First-principles data

* monoclinic NaLu(SO₄)₂ (P2₁/m): HSE theoretical least direct gap 7.93 eV
* orthorhombic KCrF₃ (Fmmm): r²SCAN+U theoretical least direct gap 1.78 eV
* monoclinic Ga2S3 (Cc): HSE theoretical least direct gap 2.98 eV [measured: band gap = 3.05 eV (monoclinic, single crystal, 300 K, thermoreflectance)]
* α-cristobalite GeO2 (P41212): GGA-PBE theoretical least direct gap 3.26 eV [measured: GeO2 (rutile, P42/mnm): band gap = 4.68 eV (10 K, optical absorption)]
* rhombohedral RbYS₂ (R3̄m): HSE theoretical least direct gap 3.99 eV
* orthorhombic BaAg₂GeSe₄ (I222): HSE theoretical least direct gap 1.01 eV [measured: band gap = 1.57 eV (298 K, diffuse reflectance)]
* triclinic TlThF₅ (P1̄): HSE theoretical least direct gap 5.81 eV
* Rb2TlInH4 (Pmmn): HSE theoretical least direct gap 1.02 eV, theoretical band gap with spin-orbit coupling 1.08 eV, density 4.20 g/cm³, energy above competing phases 26 meV/atom
* hexagonal BaPbTeO₆ (P6₃22): HSE theoretical least direct gap 3.48 eV
* orthorhombic K₂LiSb (Cmcm): HSE theoretical least direct gap 1.56 eV, density 2.41 g/cm³, energy above competing phases 11 meV/atom
* BP3N6 (P21): HSE theoretical least direct gap 4.48 eV
* orthorhombic Mn₃CrS₄ (Pmn2₁): r²SCAN theoretical least direct gap 0.31 eV
* orthorhombic Tl₂HgSnSe₄ (C222): HSE theoretical least direct gap 1.49 eV [measured: Tl2HgSnSe4 (I-42m): band gap = 1.26 eV]
* CsVF4 (P4/mmm): r²SCAN+U theoretical least direct gap 1.74 eV
* chalcopyrite BeSiAs₂ (I4̄2d): HSE theoretical least direct gap 1.66 eV
* tetragonal spinel MnV₂O₄ (I4₁/a): r²SCAN+U theoretical least direct gap 1.39 eV
* orthorhombic KMnHO (Cmce): HSE theoretical least direct gap 3.12 eV
* orthorhombic MnFeO₃ (Pnma): r²SCAN+rVV10 theoretical least direct gap 0.83 eV
* orthorhombic TlTbF₆ (Amm2): HSE (remark: 4f levels left out) theoretical least direct gap 4.31 eV
* vacancy-ordered double perovskite Rb₂HfCl₆: HSEsol theoretical least direct gap 5.42 eV, density 3.60 g/cm³, energy above competing phases -94 meV/atom
* fluorite-type BaF₂: HSE theoretical least direct gap 8.88 eV [measured: smallest direct gap = 11.0 eV (far-UV reflectance)]
* tetragonal Na₃TaS₄ (P4̄2₁c): GGA-PBE theoretical least direct gap 2.25 eV
* rhombohedral Li₂Ba₃C₆S₄ (R3̄m): HSE theoretical least direct gap 0.26 eV
* Ca3PbHgO6 (R-3c): HSE theoretical least direct gap 2.60 eV